Calculated properties

| Formula | Space group | System | Functional | Remark | Result | experiment |
|---|---|---|---|---|---|---|
| 3C-SiC | F-43m | +3% biaxial strain in the (001) plane | GW (G0W0@PBEsol) | - | theoretical minimum direct energy gap 5.430 eV | unstrained SiC (cubic, F-43m): smallest direct gap 6.0 eV (300 K) |
| wurtzite GaN | P63mc | +2% biaxial strain in the (0001) plane, other dimensions held | Stillinger-Weber (force field) | - | E_strained − E_unstrained 13.85 meV atom⁻¹; average in-plane stress (σxx + σyy)/2 (tensile > 0) 9.354 GPa | - |
| hexagonal Re1 Se4 W1 | P-6m2 | - | r²SCAN+rVV10 | - | DOS within ~0.2 eV of EF 0.372 states/eV per atom; spin polarisation of the electronic states near the Fermi level 63.54 %; maximum site-projected spin moment 0.820 μB | - |
| hexagonal Pb1 Te2 Zn1 | P6_3mc | - | DFT (r2SCAN) | doubtful: it includes the strain energy of another functional's geometry | formation energy -0.38 eV/atom | - |
| TaN | I41md | -2% biaxial strain in the (001) plane | DFT (PBEsol) | - | theoretical band gap Eg 0.46 eV | unstrained TaN (ε, hexagonal, P-62m): band gap 0 eV (a metal, no gap) |
| Ge1 Se1 Sn1 Te1 | - | 2D slab, uniaxial strain εyy = +0.8%, y in-plane and ⊥ shortest lattice vector | DFT (LDA) | doubtful | ionisation energy 4.18 eV | - |
| monoclinic As1 Mg1 O6 V1 | Cm | under an applied pressure of 4.5 GPa | DFT (r2SCAN) | - | theoretical minimum direct energy gap 2.362 eV | - |
| orthorhombic O6 Pb2 Ti1 Zr1 | Pmm2 | -0.75% (100) biaxial strain | DFT (PBE) | doubtful | hole effective mass mh* harmonically averaged over directions 0.572 m₀ | - |
| V2Se5 | I4/mmm | - | DFT (PBEsol) | - | DOS within ~0.2 eV of EF 0.771 states/eV per atom | - |
| monoclinic Cu3 P1 S4 | Pm | -1.6% (001) biaxial strain | DFT (r2SCAN) | - | volume 17.1 A^3/atom | unstrained Cu3 P1 S4 (Pmn21): volume 17.52 Å³/atom (diffraction) |
| rock-salt GdBi | - | - | DFT (LDA) | - | average Fermi velocity 7.239 10⁵ m/s; maximum site-projected spin moment 7.041 μB | - |
| ferroelectric NaNO2 | - | ε_[010] = -1%, uniaxial | PBEsol+D3 | - | volume 12.9 A^3/atom | unstrained NaNO2 (Imm2): volume 13.92 Å³/atom (diffraction) |
| rhombohedral Co7 Mo3 Ti3 | R3m | -0.75% (11-20) biaxial strain | EAM (force field) | - | volume 13.6 A^3/atom | - |
| orthorhombic Cu1 In1 O1 Te1 | Pmm2 | - | DFT (PBEsol) | - | theoretical band gap Eg 0.00 eV | - |
| CoPd2Fe | Cm | - | DFT (PBE) | - | Fe-site bond length averaged over the 12 nearest neighbours 2.680 angstrom | - |
| orthorhombic B4 Ru1 | Pnnm | under an applied pressure of 4 GPa | revPBE | - | theoretical band gap Eg 0.00 eV | - |
| CuZnS2 | P3m1 | +1% biaxial strain in the (0001) plane | DFT (PBEsol) | without LO-TO splitting | highest optical phonon frequency at Γ 325 cm⁻¹ | - |
| tetragonal Fe1 O6 Sr2 Ta1 | P4/mmm | - | DFT (r2SCAN) | - | volume 12.7 A^3/atom | Fe1 O6 Sr2 Ta1 (P21/c): volume 12.57 Å³/atom (diffraction) |
| trigonal Cl1 N1 Zn2 | P3m1 | -1% (0001) biaxial strain | PBE+D3(BJ) | without LO-TO splitting | highest optical phonon frequency at Γ 588 cm⁻¹ | - |
| cubic Mn1 O2 | Fm-3m | - | DFT (LDA) | doubtful | formation energy -1.57 eV/atom | Mn1 O2 (phase not stated): formation enthalpy -124.5 kcal/mol, or -1.8 eV/atom (298 K, crystalline) |
| rhombohedral As1 In2 P1 | R3m | - | r²SCAN+D3(BJ) | - | C13 36.80 GPa; C33 122.3 GPa; C44 27.56 GPa; polycrystalline Poisson's ratio ν (Hill average) 0.291; Vickers hardness (empirical model) 4.772 GPa; polycrystalline longitudinal sound velocity 4.536 km s⁻¹ | - |
| trigonal Al1 Ga1 N2 | P3m1 | +0.5% (10-10) biaxial strain | PET-MAD-S 1.6 (machine-learned potential) | - | E_strained − E_unstrained 0.704 meV atom⁻¹; average in-plane stress (σxx + σyy)/2 (tensile > 0) 2.010 GPa | - |
| rock-salt CaO | - | - | SevenNet-0 (machine-learned potential) | without LO-TO splitting | highest optical phonon frequency at Γ 235 cm⁻¹ | highest zone-centre phonon 311 cm⁻¹ |
| orthorhombic O5 Si1 W1 | Amm2 | - | DFT (PBE) | - | DOS within ~0.4 eV of EF 0.167 states/eV per atom | - |
| orthorhombic Si4 Ta2 Ti1 Zr1 | Pmmm | under an applied pressure of 3 GPa | DFT (PBEsol) | - | theoretical band gap Eg 0.00 eV | - |
| rhombohedral Mo6 S8 Tl1 | R-3 | - | vdW-DF-cx | - | formation energy -0.83 eV/atom | - |
| monoclinic Al1 Ga1 Lu1 O6 Sc1 | Cm | - | DFT (PBE) | - | crystallographic density Dx 5.997 g cm⁻³; average nearest-neighbour interatomic distance 1.931 angstrom; lattice constant a 11.92 angstrom; b-axis lattice constant 3.232 angstrom; unit-cell parameter c 5.958 angstrom; lattice parameter β (conventional cell) 95.27 degrees | - |
| orthorhombic Co1 Mn1 Ni6 | Pmm2 | - | DFT (r2SCAN) | doubtful: it includes the strain energy of another functional's geometry | formation energy -0.07 eV/atom | - |
| cubic Ca2 H6 Os1 | Fm-3m | - | DFT (PBE) | - | volume 10.5 A^3/atom | - |
| orthorhombic Ag3 Bi2 Cu3 | Pmm2 | in the Ag3Cu3Sn2 lattice | DFT (PBE) | - | DOS within ~0.2 eV of EF 0.273 states/eV per atom | - |
| SnPb3Se4 | Cmmm | -1.5% biaxial strain in the (001) plane | DFT (PBE) | - | maximum distance from Se to its first-shell neighbors 3.112 angstrom; out-of-plane strain ε⊥ for the (001) orientation 1.170 % | - |
| tetragonal K1 O6 Sc1 Ti2 | P4/mmm | - | DFT (PBE) | - | theoretical band gap Eg 1.37 eV | - |